Computed values

According to r2SCAN, CuO6V2 (space group Amm2) (remark: doubtful) has a hole effective mass m_h* harmonically averaged over directions of 3.756 m_0.
At the LDA level, C16H10HgN4O2 (space group P-1) shows a hole effective mass m_h* harmonically averaged over directions of 1.777 m_0.
At the PBEsol level, Ge2HgMgP4 (space group I-4) shows a hole effective mass m_h* harmonically averaged over directions of 0.230 m_0, a G_VRH of 34.04 GPa, an E_VRH of 88.21 GPa, a c11 of 105.9 GPa and a c12 of 56.91 GPa.
At the r2SCAN level, CsSbF4 (space group C2) (remark: doubtful) shows a hole effective mass m_h* harmonically averaged over directions of 4.824 m_0.
At the HSE06+D3 level, H2O6P2Zr (space group P-3m1) ((0001) plane strained biaxially by -0.8%) (remark: doubtful) shows a hole effective mass m_h* harmonically averaged over directions of 1.826 m_0.
According to rev-vdW-DF2, BrInTe (space group C2/m) has a hole effective mass m_h* harmonically averaged over directions of 0.692 m_0.
According to rVV10, O6P4S (space group P2_1/c) (under an applied pressure of 1 GPa) has a hole effective mass m_h* harmonically averaged over directions of 0.848 m_0.
According to HSE06, O9Si4Sn (space group C2) (under an applied pressure of 1.5 GPa) (remark: doubtful) has a hole effective mass m_h* harmonically averaged over directions of 2.638 m_0.
According to PBEsol, RbKCdO2 (space group I4mm) (+1.5% biaxial strain in the (001) plane) has a hole effective mass m_h* harmonically averaged over directions of 2.071 m_0, a 50th-percentile optical transition energy of 5.486 eV, an E(ε) − E(0) of 1.061 meV atom⁻¹ and a half-trace of the in-plane stress tensor (compression negative) of 0.596 GPa.
According to BEEF-vdW, K3Rb3H4F2 (space group C2) has a hole effective mass m_h* harmonically averaged over directions of 1.629 m_0.
At the r2SCAN level, SiSb4S7 (space group P-3m1) shows a hole effective mass m_h* harmonically averaged over directions of 0.487 m_0.
At the mBJ level, Ir5Sb5Ta4 (space group I-4) shows a hole effective mass m_h* harmonically averaged over directions of 0.760 m_0.
According to r2SCAN, BaMgOSb2Sr2 (space group I4mm) (remark: doubtful) has a hole effective mass m_h* harmonically averaged over directions of 0.422 m_0.
At the r²SCAN+D3(BJ) level, H3LiO2 (space group C2/m) ((001) plane strained biaxially by -1.5%) (remark: doubtful) shows a hole effective mass m_h* harmonically averaged over directions of 3.098 m_0.
According to r2SCAN, Ba3Pd4SrTe4 (space group C2) ((010) plane strained biaxially by +1.5%) (remark: doubtful: the gap is so narrow that the bands may be inverted) has a hole effective mass m_h* harmonically averaged over directions of 0.179 m_0.
According to PBEsol, CaP2O4 (space group I4/mmm) has a hole effective mass m_h* harmonically averaged over directions of 0.527 m_0.
At the PBEsol level, HgPb3S7Zn3 (space group R3m) shows a hole effective mass m_h* harmonically averaged over directions of 0.440 m_0.
According to PBEsol, chalcopyrite CuGaTe2 (space group I-42d) (+1% uniaxial strain along [110]) has a hole effective mass m_h* harmonically averaged over directions of 0.094 m_0, an E(ε) − E(0) of 0.603 meV atom⁻¹ and an applied uniaxial stress (σ > 0 for tension) of 0.720 GPa. In the lab, CuGaTe2 (I-42d) shows a hole mass of 0.65 m_e (powder, doped, 300 K, density-of-states mass from measured Seebeck and Hall data).
According to PBEsol, Ba2Sc2O5 (space group C2/m) (remark: doubtful) has a hole effective mass m_h* harmonically averaged over directions of 1.900 m_0.
At the HSE06+D3 level, CH6BF4N3 (space group R3m) (remark: doubtful) shows a hole effective mass m_h* harmonically averaged over directions of 3.891 m_0.
According to r2SCAN, Au2Cl8CsK (space group C2) (remark: doubtful) has a hole effective mass m_h* harmonically averaged over directions of 3.439 m_0.
According to r2SCAN, Ca2CdO3 (space group P-3m1) has a hole effective mass m_h* harmonically averaged over directions of 0.846 m_0, a G_VRH of 66.36 GPa, an E_VRH of 169.4 GPa, a c11 of 222.8 GPa and a c12 of 82.24 GPa.
According to rVV10, Bi2GeTe4 (space group R-3m) ((10-10) plane strained biaxially by +1%) has a hole effective mass m_h* harmonically averaged over directions of 0.127 m_0, an E(ε) − E(0) of 1.251 meV atom⁻¹ and a half-trace of the in-plane stress tensor (compression negative) of 0.594 GPa.
At the BLYP level, Mg2TiO4 (space group P-3m1) shows a hole effective mass m_h* harmonically averaged over directions of 2.696 m_0.
At the rVV10 level, C3H5ClN2S (space group P2_1/c) (remark: doubtful) shows a hole effective mass m_h* harmonically averaged over directions of 4.243 m_0.
According to TASK, Cd2HfN4Zr (space group P2/m) (in the Mg2HfZrN4 lattice) (remark: doubtful) has a hole effective mass m_h* harmonically averaged over directions of 0.561 m_0.
At the LDA level, AgAlS2 (space group P3m1) (+4.5% shear strain between [1-100] and [0001]) shows a hole effective mass m_h* harmonically averaged over directions of 0.676 m_0, an E(ε) − E(0) of 2.292 meV atom⁻¹ and a τ_shear of 0.942 GPa.
At the r²SCAN+rVV10 level, C10H14O4Pt (space group P-1) (under an applied pressure of 3 GPa) shows a hole effective mass m_h* harmonically averaged over directions of 1.467 m_0.
At the BEEF-vdW level, cubic perovskite GaLaO3 (remark: doubtful) shows a hole effective mass m_h* harmonically averaged over directions of 1.032 m_0.
At the PBEsol level, Cd3MgS2Te2 (space group Pmm2) ((100) plane strained biaxially by +0.8%) shows a hole effective mass m_h* harmonically averaged over directions of 0.261 m_0, an E(ε) − E(0) of 0.720 meV atom⁻¹ and a half-trace of the in-plane stress tensor (compression negative) of 0.590 GPa.
At the PBEsol level, BaHfO8Sb2 (space group C2/m) ((001) plane strained biaxially by +1.5%) (remark: doubtful) shows a hole effective mass m_h* harmonically averaged over directions of 3.517 m_0.
According to TPSS, CLi2N2 (space group I4/mmm) has a hole effective mass m_h* harmonically averaged over directions of 1.134 m_0.